Calculated properties

C15 HfCo2 (space group Fd-3m)
functional: v2-sregTM
magnetic moment per atom: 0.63 Bohr magnetons per atom

ZrHf2Pb2O8 (space group No. 12), at 5 gigapascals
functional: r²SCAN
remark: doubtful
electron effective mass m*: 2.36 m0

Pt3HfSe6Te2 (space group No. 156)
functional: HSE06+D3(BJ)
D(E) averaged from about 0.4 eV below to about 0.4 eV above EF: 0.186 states/eV per atom

Re2WS2Se2Te2 (space group No. 156)
functional: mBEEF
calculated electronic band gap: 0.00 eV

Al2NiCo3 (space group No. 8), biaxially strained by +0.8% in the (100) plane
functional: HSEsol
D(E) averaged from about 0.2 eV below to about 0.2 eV above EF: 0.255 states/eV per atom
spin polarization ratio near the Fermi energy: -15.77 %
largest on-site spin moment: 1.788 μB

ordered In0.5Al0.5Se (space group No. 122)
functional: GGA-PBEsol
electron effective mass m*: 0.31 m0

CoNi (space group Pmma), at 20 GPa
functional: r²SCAN
D(E) averaged from about 0.2 eV below to about 0.2 eV above EF: 0.648 states/eV per atom
mean Fermi velocity ⟨vF⟩: 3.844 10⁵ m/s
spin polarization ratio near the Fermi energy: -61.43 %
isotropic shear modulus μ (Hill approximation): 112.7 GPa
Young's modulus (Voigt–Reuss–Hill average): 301.9 GPa
largest on-site spin moment: 1.961 μB
experimental value: CoNi (alloy, Fm-3m) at ambient pressure: ordered moment = 1.8 μB (for Co, neutron diffuse scattering); CoNi (fcc, Fm-3m) at ambient pressure: shear modulus = 69.6 GPa, Young's modulus = 183.4 GPa (tensile test)

pyrite-type SiN2, +2.4% biaxial strain in (001), no Poisson relaxation
functional: GFN1-xTB (tight binding)
ΔE vs. the undeformed cell: 19.69 meV atom⁻¹
mean in-plane stress (negative in compression): 16.05 GPa

SnPbS2 (space group No. 38), +2% biaxial strain in (001), no Poisson relaxation
functional: GW (G0W0@r2SCAN)
remark: doubtful: the k-points may have missed a band edge, or a crossing of bands
calculated Eg^dir: 1.564 eV

V3Hf3GeSi2 (space group No. 189)
functional: GGA-PBEsol
volume per atom: 15.8 A^3/atom

Sn2PbBeAs4 (space group No. 82)
functional: GGA-PBEsol
formation energy: 0.06 eV atom⁻¹

Ca2ZnSn2 (space group C2/m)
functional: r2SCAN+SOC
D(E) averaged from about 0.2 eV below to about 0.2 eV above EF: 0.231 states/eV per atom